Calculated properties

tetragonal perovskite BaTiO3, uniaxial strain ε = -1.5% along [001]; GGA-PBE; mean atomic volume: 13 A^3/atom [lab value: unstrained BaTiO3 (P4mm): volume 12.86 Å³/atom (diffraction)]
MoAl2 (space group No. 123), +0.75% biaxial strain parallel to (001); PET-OMat-S (machine-learned potential); energy relative to the unstrained structure: 1.335 meV/atom; half-trace of the in-plane stress tensor (compression negative): 1.461 GPa